Simulation summary

We ran HSE06+BSE on Ruddlesden-Popper Ba2ZrO4 (space group I4/mmm) and found that its BSE refractive index at 589 nm is 2.167.
We ran PBEsol+SOC on ordered Sn0.5Ge0.5 (space group Amm2) (uniaxial [100] strain of -1%) and found that its calculated E_gap is 0.0 eV.
When NiGeF4 (space group Pmn2_1) is calculated with PBEsol, the volume per atom is 13 Å³/atom.
We ran TPSS on SrPtBr6 (space group R-3) (in the SrNiBr6 lattice) and found that its calculated E_gap is 1.5 eV.
We ran HSEsol on a sheet of Ge4Se3Te and found that its conduction band minimum below the vacuum level is 3.3 eV.
When W2TiSe4Te2 (space group P3m1) is calculated with r2SCAN+rVV10, the E_form is -0.6 eV atom⁻¹.
When FeAu (space group P4/mmm) is calculated with EAM (force field), the K0 is 158 GPa.
We ran rev-vdW-DF2 on stibnite (antimony(III) sulfide) and found that its a is 11.34 Å, its lattice constant b is 3.869 Å, its c-axis length is 11.04 Å, its crystal density is 4.661 g/cc and its avg. NN distance rNN is 2.554 Å. Measurements on it find a = 11.282, b = 3.83, c = 11.225 Å (diffraction, on the paper's own axes) and a density of 4.64 g/cm³ (orthorhombic).
We ran SCAN on In4SnSb2Se (space group I-42m) (remark: doubtful: it includes the strain energy of another functional's geometry) and found that its E_form is -0.2 eV atom⁻¹.
When Zr6IrSb2 (space group P-62m) is calculated with r2SCAN, the a is 7.876 Å, the c-axis length is 3.664 Å, the crystal density is 8.293 g/cc, the avg. NN distance rNN is 2.867 Å, the shortest Ir nearest-neighbour distance is 2.685 Å and the first-shell Ir bond distance (max.) is 2.685 Å.
We ran AM05 on Na3Ag3As2 (space group R-3m) and found that its directionally averaged hole effective mass (harmonic mean) is 0.268 m0.
We ran PBEsol on cupric molybdate (space group P4/nbm) and found that its E_form is -1.3 eV atom⁻¹. Experiment gives CuMoO4 (P-1) a formation enthalpy of -225 kcal/mol (298 K).